{"compound": "tetragonal CoNi4Pt5", "space_group": "P4/mmm", "method": "MGGAC", "total magnetic moment per atom [μB per atom]": 0.74}
{"compound": "orthorhombic Cu7Co5", "space_group": "Cmmm", "method": "optB88-vdW", "total magnetic moment per atom [μB per atom]": 0.62}
{"compound": "triclinic VFeSb2O8F2", "space_group": "P-1", "system": "on the lattice of FeVP2O8F2", "method": "PBEsol", "total magnetic moment per atom [μB per atom]": 0.21}
{"compound": "tetragonal CrKF2Cl2", "space_group": "P4/mmm", "method": "r²SCAN", "remark": "not the ground state", "total magnetic moment per atom [μB per atom]": 0.50}
{"compound": "FeAlGe", "space_group": "I4mm", "method": "TPSS", "total magnetic moment per atom [μB per atom]": 0.33}
{"compound": "orthorhombic Pb3Fe2Mn", "space_group": "Cmmm", "method": "HSE06", "total magnetic moment per atom [μB per atom]": 1.59}
{"compound": "hexagonal FeHf2N", "space_group": "P63/mmc", "method": "r²SCAN", "total magnetic moment per atom [μB per atom]": 0.29}
{"compound": "tetragonal Ni9CrSc2", "space_group": "P4/mmm", "system": "+1.5% uniaxial strain along [001], other dimensions held", "method": "PBEsol", "total magnetic moment per atom [μB per atom]": 0.07}
{"compound": "cubic VLuF6", "space_group": "Fm-3m", "method": "TPSS", "total magnetic moment per atom [μB per atom]": 0.25}
{"compound": "Fe4Co3PdB4", "space_group": "Amm2", "system": "+3.6% shear strain between [100] and [010]", "method": "PBEsol", "total magnetic moment per atom [μB per atom]": 0.82}
{"compound": "hexagonal Co3MoB2", "space_group": "P6/mmm", "system": "on the lattice of NbCo3B2", "method": "vdW-DF2", "remark": "doubtful", "total magnetic moment per atom [μB per atom]": 0.00}
{"compound": "orthorhombic Co5Cr", "space_group": "Cmmm", "system": "on the lattice of CrRh5", "method": "PBEsol", "total magnetic moment per atom [μB per atom]": 1.71}
{"compound": "tetragonal TaNiF6", "space_group": "I4/mmm", "method": "HSEsol", "total magnetic moment per atom [μB per atom]": 0.12}
{"compound": "monoclinic TlCrOCl4", "space_group": "C2", "system": "on the lattice of MoTlOCl4", "method": "rev-vdW-DF2", "total magnetic moment per atom [μB per atom]": 0.14}
{"compound": "orthorhombic AlPt2Mn", "space_group": "Cmmm", "system": "+1% biaxial strain in the (010) plane", "method": "r²SCAN", "remark": "not the ground state", "total magnetic moment per atom [μB per atom]": 1.12}
{"compound": "tetragonal Ga2Nb2Fe", "space_group": "P4/mbm", "method": "optB88-vdW", "total magnetic moment per atom [μB per atom]": 0.42}
{"compound": "monoclinic MnCa2S3", "space_group": "C2/m", "system": "at 6 GPa", "method": "HSE06", "total magnetic moment per atom [μB per atom]": 0.00}
{"compound": "Fe2AgGa3", "space_group": "P4/mmm", "system": "spins ferromagnetic", "method": "EV93", "total magnetic moment per atom [μB per atom]": 0.14}
{"compound": "hexagonal VZrS2Se2", "space_group": "P-6m2", "method": "r2SCAN+rVV10", "total magnetic moment per atom [μB per atom]": 0.18}
{"compound": "VFe", "space_group": "P4/nmm", "expt.": "VFe (Pm-3m): net moment = 0.41 μB/atom (roughly)", "method": "MS2", "remark": "doubtful", "total magnetic moment per atom [μB per atom]": 0.71}
{"compound": "CsRb2RhO4", "space_group": "I-4m2", "system": "-3% uniaxial strain along [001], other dimensions held", "method": "PBEsol", "total magnetic moment per atom [μB per atom]": 0.25}
{"compound": "orthorhombic Pt2PdCo3", "space_group": "Amm2", "system": "spins alternating (110) planes", "method": "HSE06", "total magnetic moment per atom [μB per atom]": 0.00}
{"compound": "tetragonal MnCdGe", "space_group": "P4/nmm", "system": "on the lattice of CdMnSi", "method": "HSEsol", "total magnetic moment per atom [μB per atom]": 0.00}
{"compound": "VMn2GaO6", "space_group": "R3", "system": "-0.8% biaxial strain in the (0001) plane", "method": "r²SCAN", "total magnetic moment per atom [μB per atom]": 1.00}